[DFT (PBEsol)] V3Mo3Al2C4 [P-3m1] (remark: without LO-TO splitting): highest-frequency Γ mode without LO–TO splitting = 709 1/cm
[PET-OMat-S (machine-learned potential)] CaZn [Pm-3m]: volume = 25 Å^3/atom
[HSE06 hybrid DFT] Ga3AlAsSb3 [Pmm2], +2.4% biaxial strain parallel to (100): volume = 28 Å^3/atom
[PET-MAD-S 1.6 (machine-learned potential)] Sn2Si3C4Ge [P3m1]: wavenumber of the lowest-lying optical phonon at the Brillouin zone centre (negative if imaginary) = 76.53 1/cm
[HSEsol] Ga4TeSeS2 [Cm], +2% biaxial strain parallel to (100), zero out-of-plane strain: calculated smallest valence-to-conduction band gap at the same k-point = 1.267 eV
[r2SCAN meta-GGA] Ag2Ga2GeO6 [C2/m], at a pressure of 9 GPa: volume = 11 Å^3/atom
[DFT (PBEsol)] 15R-ZnS, -0.8% biaxial strain parallel to (0001): volume = 19 Å^3/atom; vs lab value: unstrained ZnS (15-layer polytype, R3m): volume = 19.85 Å³/atom (diffraction)
[DFT-LDA] In3Ga3N4Sb2 [P3m1]: calculated band-gap energy = 0.0 eV
[HSE06 hybrid DFT] SrSnSeO6 [P312]: calculated band-gap energy = 4.2 eV
[HISS+SOC] YRh3Ga2 [P6/mmm] (remark: doubtful): D(E) averaged from about 0.2 eV below to about 0.2 eV above EF = 0.387 states/eV per atom
[DFT-LDA] BeZn2SeTeS [Cm] (remark: doubtful: it includes the strain energy of another functional's geometry): E_mix (ref. BeZn2SeTe2 and BeZn2SeS2, both P3m1) = 19.67 meV per atom
[r2SCAN+rVV10] NiPbO3 [R-3]: formation energy per atom = -1.1 eV/atom
[PET-OMAD-S (machine-learned potential)] AuAg5 [P4/mmm]: formation energy per atom = 0.0 eV/atom
[PET-OMat-S (machine-learned potential)] CsPbCl3 [Cmcm]: formation energy per atom = -1.7 eV/atom
[PET-OMAD-S (machine-learned potential)] MgGeN2 [R-3m] (remark: without LO-TO splitting): highest-frequency Γ mode without LO–TO splitting = 675 1/cm
[DFT (PBEsol)] Ba2SrMg6N6 [P-31m]: average electronic part of the relative permittivity = 6.824, isotropic average of the lattice thermal conductivity tensor at 300 K = 4.026 W m⁻¹ K⁻¹, phonon thermal conductivity perpendicular to the c-axis at 300 K = 4.690 W m⁻¹ K⁻¹, phonon thermal conductivity along the c-axis at 300 K = 2.697 W m⁻¹ K⁻¹, average lattice thermal conductivity of the isotopically pure crystal at 300 K = 4.065 W m⁻¹ K⁻¹, mean long-wavelength refractive index = 2.612